vdW-DF2 predicts that Ti$_3$O$_5$(OH)$_2$ (hydrogen trititanate) (C2/m) has a heat of formation of -2.70 eV per atom.
r2SCAN+rVV10 gives Mo3Sb7 (Im-3m) a heat of formation of -0.02 eV per atom.
DFT (r2SCAN) gives Na$_3$Sn$_2$ClF$_6$ (R-3c) a heat of formation of -2.57 eV per atom.
As measured, ZnMn2O4 (I41/amd) has a formation enthalpy of -1337 kJ/mol, or -1.9796 eV/atom (hetaerolite, 298.15 K). r2SCAN0 gives spinel zinc manganite a heat of formation of -2.01 eV per atom.
In experiments on Na2S2 (P63/mmc), the formation enthalpy is -1.03 eV/atom (powder, 298.15 K, experimental value quoted from the National Bureau of Standards tables). r2SCAN0 gives β-Na2S2 (P63/mmc) a heat of formation of -1.04 eV per atom.
Measurements on K2CrO4 (Pnma) find a formation enthalpy of -1403.7 kJ/mol (298 K). DFT (r2SCAN) predicts that K2CrO4 (Pnma) has a heat of formation of -2.15 eV per atom.
BEEF-vdW gives ZrIrSn (P-62c) a heat of formation of -0.71 eV per atom.
In experiments on Li2ZrO3 (C2/c), the formation enthalpy is -1760.2 kJ/mol (298.15 K). RPA gives monoclinic Li2ZrO3 (C2/c) (on the r2SCAN structure) (remark: from hcp Zr) a heat of formation of -2.96 eV per atom.
In experiments on ZnTe (F-43m), the formation enthalpy is -119 kJ/mol (at 298 K). r2SCAN+rVV10, corrected for spin-orbit coupling gives zinc-blende ZnTe a heat of formation of -0.53 eV per atom.
In the lab, CuCl (F-43m) shows a formation enthalpy of -134 kJ/mol (298.15 K). revPBE+D3 gives zinc-blende copper(I) chloride (F-43m) a heat of formation of -0.29 eV per atom.
rev-vdW-DF2 gives K$_3$Ta$_2$AsSe$_{11}$ (Cc) a heat of formation of -0.72 eV per atom.
revTPSS gives Ba2In2Se5 (Pbca) a heat of formation of -1.34 eV per atom.
As measured, CuSO4 (Pnma) has a formation enthalpy of -184.36 kcal/mol (chalcocyanite). r2SCANh predicts that chalcocyanite (copper sulfate) has a heat of formation of -1.28 eV per atom.
r2SCAN+D4 predicts that C15 ZrV2 (Fd-3m) has a heat of formation of 0.07 eV per atom.
When Sb2S3 (Pnma) is measured, the formation enthalpy is -36 kcal/mol (298 K). rVV10 predicts that stibnite Sb2S3 (Pnma) has a heat of formation of -0.31 eV per atom.
Experimentally, CaCO3 (Pnma) has a formation enthalpy of -288.4 kcal/mol (aragonite, 298 K). revPBE predicts that aragonite CaCO3 (Pnma) has a heat of formation of -2.12 eV per atom.
DFT (r2SCAN) predicts that olivine-type Cd2GeO4 (Pnma) has a heat of formation of -1.54 eV per atom.
OFR2 gives chalcopyrite silver aluminum sulfide a heat of formation of -0.80 eV per atom.
HSEsol gives Sr$_3$Cu$_2$Sc$_2$O$_5$S$_2$ (I4/mmm) a heat of formation of -2.63 eV per atom.
When CaAl4O7 (C2/c) is measured, the formation enthalpy is -950.7 kcal/mol (298 K). rVV10 predicts that grossite calcium dialuminate has a heat of formation of -3.25 eV per atom.
r2SCANh gives In4Se3 (Pnnm) a heat of formation of -0.59 eV per atom.
As measured, Zn3As2 (P42/nmc) has a formation enthalpy of -136 kJ/mol. SCAN predicts that Zn$_3$As$_2$ (zinc arsenide) (P4$_2$/nmc) has a heat of formation of -0.15 eV per atom.
Experiment gives P4O10 (R3c) a formation enthalpy of -2984 kJ/mol (hexagonal, single crystal, 298.15 K, relative to white phosphorus). PET-MAD (a learned potential that was trained on r2SCAN), at its own relaxed structure and not DFT's gives hexagonal phosphorus pentoxide (R3c) a heat of formation of -2.07 eV per atom.
r2SCAN-L gives Ag$_2$Nb(S$_2$)(P$_2$S$_6$) (Pnma) a heat of formation of -0.46 eV per atom.